Calculated properties

crystal  symmetry  system  theory  result  experimental value
trigonal FeCoO2  P3m1  ε_[0001] = -1.5%, uniaxial  GGA-PBEsol  unit-cell edge length a 3.072 Å; unit-cell parameter c 13.67 Å; crystallographic density D_x 6.545 g cm⁻³; mean distance to the closest neighbouring atom 2.100 Å; shortest bond length from Co to its first coordination sphere 2.091 Å; maximum first-shell bond length around cobalt 2.114 Å  -
BiSbSeTe2  Imm2  +0.75% uniaxial strain along [100]  GGA-PBE  unit-cell edge length a 4.477 Å; b lattice parameter 6.283 Å; unit-cell parameter c 22.34 Å; crystallographic density D_x 7.029 g cm⁻³; mean distance to the closest neighbouring atom 3.067 Å; shortest bond length from Sb to its first coordination sphere 2.931 Å  -
tetragonal Sr2PbO4  I4/mmm  at a pressure of 4 GPa  GGA-PBE  unit-cell edge length a 4.233 Å; unit-cell parameter c 12.57 Å; mean distance to the closest neighbouring atom 2.184 Å; ⟨d_NN⟩ (Pb site, 6-fold coordination) 2.127 Å  -
AgMnVO4  Pnma  -  PBE+U  unit-cell edge length a 9.770 Å; b lattice parameter 6.902 Å; unit-cell parameter c 5.439 Å  a = 9.539, b = 6.813, c = 5.332 Å (single crystal, single-crystal X-ray diffraction, on the paper's own axes)
tetragonal ScInAl2N4  I-4  biaxially strained by +1% in the (001) plane  GGA-PBE  unit-cell edge length a 4.773 Å; unit-cell parameter c 9.021 Å; crystallographic density D_x 4.359 g cm⁻³; mean distance to the closest neighbouring atom 1.977 Å; shortest bond length from In to its first coordination sphere 2.192 Å; maximum first-shell bond length around indium 2.192 Å  -
BaSrRu2O6  Imm2  -  GGA-PBE  unit-cell edge length a 5.663 Å; b lattice parameter 7.997 Å; unit-cell parameter c 5.704 Å; crystallographic density D_x 6.726 g cm⁻³; mean distance to the closest neighbouring atom 2.132 Å; shortest bond length from Ba to its first coordination sphere 2.652 Å  -
γ-WO3  -  -  GGA-PBE  unit-cell edge length a 7.731 Å; b lattice parameter 7.569 Å; unit-cell parameter c 7.845 Å; crystallographic density D_x 6.709 g cm⁻³; mean distance to the closest neighbouring atom 1.814 Å; angle between the a and c axes of the conventional cell 90.00 °  a = 7.297, b = 7.528, c = 7.68 Å (monoclinic, powder, P21/n setting, XRD Rietveld refinement, on the paper's own axes), density = 7.16 g/cm³
MnFe2CoNi8  P4/mmm  -4.5% uniaxial strain along [001]  GGA-PBE  unit-cell edge length a 3.608 Å; unit-cell parameter c 10.21 Å; crystallographic density D_x 8.679 g cm⁻³; mean distance to the closest neighbouring atom 2.469 Å; shortest bond length from Fe to its first coordination sphere 2.462 Å; maximum first-shell bond length around iron 2.552 Å  -